We ran PBEsol on a neutral vacancy on the Sr sublattice in SrSi$_{2}$ in P4$_{1}$32 (24-atom simulation cell, Sr-rich chemical potentials) and found that its formation energy is 2.78 eV.
We ran PBEsol on InGaPSb in Pmm2 and found that its density is 5.217 g/cm³, its mean distance to the nearest neighbour is 2.518 Å, its mean distance from Ga to its 4 nearest neighbours is 2.531 Å and its mean distance from In to its 4 nearest neighbours is 2.665 Å.
When a Ti-on-Nb substitution in Li$_{2}$NbBiO$_{6}$ in R$\bar{3}$ (site fraction 1/4) is calculated with PET-MAD-S 1.6+D3(BJ) (machine-learned potential), the substitution energy is 1.29 eV.
We ran MS2 on GeSb2Se2Te2 in R3m (remark: doubtful: it includes the strain energy of another functional's geometry) and found that its formation energy is -0.10 eV/atom.
When a film with its surfaces parallel to the (100) planes of WMoSi$_{4}$ (~8 Å thick ({001} of the parent tetragonal lattice), outermost Si replaced by Al) is calculated with PBE, the work function is 3.29 eV.
We ran SevenNet-0 (machine-learned potential) on a (101) slab of CoNiSi$_{4}$ in P4/mmm (6.2 Å slab) and found that its surface energy is 0.91 J/m2.
When Ru2Si in Pnma is calculated with PBE (remark: doubtful: it includes the strain energy of another functional's geometry), the formation energy is -0.36 eV/atom.
We ran rev-vdW-DF2 on a 2D sheet of Hf$_{2}$SSe$_{3}$ in Pm (3 ML) and found that its electron effective mass is 0.34 m_e.
We ran optB86b-vdW on a 2D sheet of 2H-SnS$_{2}$ in P$\bar{3}$m1 (3 ML) and found that its electron effective mass is 0.39 m_e.
When the (10-10) surface of wurtzite BeO in P63mc (18.7 Å film) is calculated with HSE06@PBE, the ionization potential is 8.45 eV.
We ran PBE+D3(BJ) on a neutral Te-on-Pt antisite (next to 3 Pt and 3 Te) in Pt$_{2}$Te$_{3}$ in C2/m (30-atom supercell) and found that its density of states within about 0.4 eV of the Fermi level is 0.403 states/eV per atom.
When a neutral Ga-on-Cu antisite in Cu2AlGaO4 in P-3m1 (32-atom cell) is calculated with PBEsol, the mean outward shift of the defect site's first shell of neighbours is 0.109 Å and the largest shift of a host atom is 0.117 Å.
When orthorhombic GeSe is calculated with PBEsol, the calculated smallest direct gap is 0.822 eV. As measured, GeSe (Pnma) has a smallest direct gap of 1.15 eV (single crystal, room-temperature absorption).
When a 2D sheet of InSe in R3m (2 ML) is calculated with PBE+D3(BJ), the cleavage energy is 0.31 J/m2.
When an Y-on-Zr substitution in HfZr in P$\bar{6}$m2 (-3% (0001) epitaxial strain, dopant fraction 1/18) is calculated with PBEsol, the lattice constant a is 3.076 Å, the lattice constant c is 5.193 Å, the mean distance from the doped site to its 12 nearest neighbours is 3.147 Å and the change in volume per atom is 0.365 %.
When a P-on-S substitution (site 3 of 3) in HfTi$_{4}$S$_{3}$Se$_{7}$ in P3m1 (doped with 16.7% phosphorus) is calculated with PBE+D3(BJ), the density of states within about 0.4 eV of the Fermi level is 0.326 states/eV per atom.
When a (001) slab of CsAlBr$_{4}$ in Pnma (10.3 Å slab) is calculated with HSE06@PBE, the electron affinity is 2.34 eV.
When La$_{2}$Ni$_{2}$Pd$_{2}$Zn$_{3}$Ge$_{3}$ in P$\bar{3}$m1 is calculated with PBE (remark: doubtful: it includes the strain energy of another functional's geometry), the energy of mixing from La2Pd4Zn3Ge3 and La2Ni4Zn3Ge3 in the P6/mmm structure is 20.13 meV/atom.
We ran HSE06@PBE on ordered In0.5Ga0.5AlO3 in R3 and found that its calculated widest gap near the Fermi level is 4.619 eV and its calculated gap between filled and empty levels is 4.619 eV.
When Zn substituting for Y in In2YAlN4 in Pm (1 in 4) is calculated with MACE-MPA-0 (machine-learned potential), the substitution energy is 3.18 eV.
When La$_{2}$PtAuAl$_{6}$ in Cm is calculated with PBEsol, the volume is 20.2 Å³/atom.
We ran PBE on Mg$_{2}$ZnO$_{3}$ in Immm and found that its volume is 9.8 Å³/atom.
We ran HSE06 on a (11$\bar{2}$0) slab of Cr$_{2}$SbTe in P$\bar{6}$m2 (8.0 Å slab) and found that its calculated band gap is 0.00 eV.
We ran PBE on a (100) slab of Hf$_{4}$PdCd in C2/m (11.8 Å slab) and found that its mean distance to the nearest neighbour is 2.935 Å, its distance between the film's outermost nuclei is 9.605 Å and its shortest distance between two atoms is 2.890 Å.